compound & space group & case & functional & remark & result & experiment \\
\hline
hexagonal FeInO$_3$ & - & - & HSE06 & not the ground state & maximum site-projected spin moment 4.119 μB & - \\
MgYPdAg & R3m & on the lattice of MgLaPdAg & r²SCAN+D3(BJ) & - & mean density of states in a window of roughly ±0.2 eV centred on E$_F$ 0.591 states/eV per atom; average v$_F$ 5.594 10⁵ m/s & - \\
rhombohedral BaBiO$_3$ & - & - & r2SCAN & - & lattice parameter a 6.196 Å; c-axis length 14.96 Å; mass per unit volume 7.900 g/cm³; average nearest-neighbor distance ⟨d$_{NN}$⟩ 2.264 Å & a = 6.173, c = 15.015 Å (diffraction); BaBiO3 (orthorhombic): density 7.88 g/cm³ \\
Ag$_2$GaSc & P4/mmm & at the lattice parameters of ScPd$_2$Ga & optB88-vdW & - & mean density of states in a window of roughly ±0.2 eV centred on E$_F$ 0.434 states/eV per atom; average v$_F$ 5.494 10⁵ m/s & - \\
Ag$_2$ScZn$_3$ & P6/mmm & at the lattice parameters of ScPd$_2$Zn$_3$ & PBEsol & - & average nearest-neighbor distance ⟨d$_{NN}$⟩ 2.609 Å; average nearest-neighbor distance at the 12-coordinate Ag site 2.751 Å & - \\
MgCdZn2Se4 & R3m & on the lattice of MgCdZn2S4 & HSE06 & - & computed lowest direct bandgap 2.419 eV & - \\
Ta4CuNiAl4 & Amm2 & - & HSE12 & - & volume 15.2 A^3/atom & - \\
HgPb$_2$Sn$_2$Te$_5$ & Imm2 & - & v2-sregTM & - & mean density of states in a window of roughly ±0.2 eV centred on E$_F$ 0.249 states/eV per atom & - \\
HgRb$_2$Se & Fm-3m & - & SevenNet-0 (machine-learned potential) & - & volume 36.5 A^3/atom & - \\
P$_2$Pd$_2$Sr & P4/mmm & - & LDA & - & mean density of states in a window of roughly ±0.2 eV centred on E$_F$ 0.316 states/eV per atom & - \\
PtSnTi & F-43m & at the lattice parameters of TiPtGe & PBEsol & - & computed bandgap 0.92 eV & - \\
LaPO3 & R3m & on the lattice of LaAsO3 & HSE06+BSE & doubtful & E$_B$ of the lowest-lying direct exciton 1.297 eV; energy of the lowest optically active exciton 3.402 eV; n$_{BSE}$(589 nm) 1.929 & - \\
Cd2AgZn & Pm & - & PBEsol & - & longitudinal sound speed in the polycrystalline material 3.345 km/s; shear sound speed (polycrystalline) 1.307 km/s; θ$_D$ from elastic constants 168.7 K & - \\
HfSnTe4 & I-4 & - & LDA & - & volume 34.5 A^3/atom & - \\
scheelite-type O$_4$ScV & I4$_1$/a & -0.75% (001) biaxial strain & MS-B86bl & - & volume 10.7 A^3/atom & unstrained O4ScV (I41/amd): volume 11.79 Å³/atom (296 K, diffraction) \\
BaSe$_3$ & Cmcm & - & PET-OMat-S+D3(BJ) (machine-learned potential) & - & B$_0$ 21 GPa & - \\